Simulation summary

Task: estimate the DD-RSH-CAM result for gallium(II) sulfide (space group R$\bar{3}$m, no. 166).
Answer: calculated largest energy gap near the Fermi level 2.740 eV and calculated HOMO-LUMO gap 2.740 eV
As measured, GaS (3-layer polytype, R-3m) has a band gap of 2.55 eV (film, room-temperature photoluminescence).

Task: estimate the r²SCAN+rVV10 result for a vanadium dopant on a tungsten site in Rb$_{3}$NaW$_{2}$O$_{8}$ (space group P$\bar{3}$m1, no. 164) (sublattice concentration 1/6).
Answer: calculated largest energy gap near the Fermi level 4.458 eV and calculated HOMO-LUMO gap 0.000 eV